PbGeSn2S2Se2 [P4/mmm] (1 + 1 superlattice) was studied in PET-OMat-S (machine-learned potential), where its formation enthalpy equals -0.37 eV per atom.
BaSrCd4As4 (barium strontium cadmium arsenide) [#164] (periodic 2/2 multilayer) was studied in r²SCAN, where its formation enthalpy equals -0.79 eV per atom.
Within MACE-MPA-0 (machine-learned potential), InYOSe [#25] is found to have a formation enthalpy of -1.65 eV per atom.
TaNbN2 (tantalum niobium nitride) [#187] was studied in GGA-PBE (remark: doubtful: it includes the strain energy of another functional's geometry), where its formation enthalpy equals -1.13 eV per atom.
intermetallic YIrMg [#74] was studied in r2SCAN+rVV10 (remark: doubtful: it includes the strain energy of another functional's geometry), where its formation enthalpy equals -0.54 eV per atom.
Within GGA-PBEsol, WAlN2 (tungsten aluminum nitride) [#156] is found to have a formation enthalpy of -0.68 eV per atom.
La2MnCoGe2 (lanthanum manganese cobalt germanide) [#115] was studied in GGA-PBEsol (remark: doubtful), where its formation enthalpy equals -0.56 eV per atom.
cubic cesium tin bromide was studied in PET-OMAD-S (machine-learned potential), where its formation enthalpy equals -1.34 eV per atom.
Experiment gives CsCdCl3 (6-layer polytype, P63/mmc) a formation enthalpy of -873 kJ/mol (powder, 298.1 K, solution calorimetry). cubic perovskite cesium cadmium chloride was studied in r²SCAN, where its formation enthalpy equals -1.77 eV per atom.
NiPdGeSi [Pm] (2 + 2 superlattice) was studied in GGA-PBE, where its formation enthalpy equals -0.41 eV per atom.
Within GGA-PBEsol, TaZrCP [#123] is found to have a formation enthalpy of -0.56 eV per atom.
LaSiGe [#119] (periodic 1/1 multilayer) was studied in PET-MAD-S 1.6 (machine-learned potential), where its formation enthalpy equals -0.71 eV per atom.